PBEsol+SOC gives Ag3YP in P4mm, tetragonal a density of states within about 0.2 eV of the Fermi energy of 0.374 states/eV per atom. DFT-PBEsol predicts that CsHg2InSe4 in I222 has a lowest zone-center optical phonon frequency (negative if imaginary) of 21.97 1/cm, a mean electronic dielectric constant ε_∞ of 6.189 and a static refractive index n(0) averaged over directions of 2.488. rVV10 gives Y2S3 in P-3m1 a lowest zone-center optical phonon frequency (negative if imaginary) of 87.79 1/cm. r²SCAN+SOC predicts that Mo3W in Immm, orthorhombic has an average volume per atom of 16 Å³ per atom. rigid-ion Morse (force field) predicts that ZnMgO2 in P-4m2, tetragonal ((001) biaxial strain, ε_∥ = +2%, ε_⊥ = 0) has an E(ε) − E(0) of 7.851 meV/atom and an average in-plane stress (tensile positive) of 5.050 GPa. DFT-PBEsol predicts that PdZrMg2 in P4/mmm, tetragonal has a ρ_calc of 5.506 g/cc, a mean nearest-neighbour distance of 2.800 Å, a unit-cell parameter a of 3.056 Å, a cell parameter along the c axis of 7.953 Å and an average of the 12 shortest interatomic distances from the Pd site of 2.828 Å. DFT (r2SCAN) predicts that GaCo3Sc2 in R-3m, rhombohedral (pressure: 5 GPa) has a volumetric change of -3.005 %. DFT-PBEsol predicts that chalcopyrite cadmium silicon arsenide in I-42d, tetragonal has a unit-cell parameter a of 5.876 Å, a cell parameter along the c axis of 10.96 Å, a ρ_calc of 5.096 g/cc, a mean nearest-neighbour distance of 2.430 Å and a mean interatomic distance between arsenic and its 4 nearest neighbouring atoms of 2.495 Å. Measurements on it find a = 5.884, c = 10.882 Å (chalcopyrite, 298 K) and a density of 5.12 g/cm³ (chalcopyrite, X-ray density, X-ray diffraction). r²SCAN+D4 gives Na2LiAu3C6 in R32 a hole effective mass (harmonic mean over directions) of 0.853 mₑ. DFT (r2SCAN) gives AgLa3O6 in P2/m, monoclinic a calculated energy band gap of 1.4 eV. TM predicts that GaW2 in I4/mcm, tetragonal has a ΔH_f of 0.2 eV atom⁻¹. hybrid DFT (HSE06) predicts that rock-salt TaC in Fm-3m (+3% uniaxial strain along [111]) has an average volume per atom of 11 Å³ per atom. Experimentally, unstrained TaC (Fm-3m) has a volume of 11.04 Å³/atom (diffraction). DFT-PBEsol predicts that Au5Rb in P6/mmm, hexagonal has a calculated energy band gap of 0.0 eV. HSE06+D3(BJ) gives Ga2SeS in R3m (+2% biaxial strain in the (0001) plane) a calculated minimum direct band gap of 1.753 eV. DFT (r2SCAN) gives Ga3InAsSb3 in Cm, monoclinic (remark: without LO-TO splitting) a maximum zone-center phonon frequency (no LO-TO splitting) of 176 1/cm. DFT (r2SCAN) predicts that Ir5Ta3 in Amm2, orthorhombic (pressure: 12 GPa) has a first-shell Ir bond distance (max.) of 2.836 Å and a volumetric change of -3.563 %.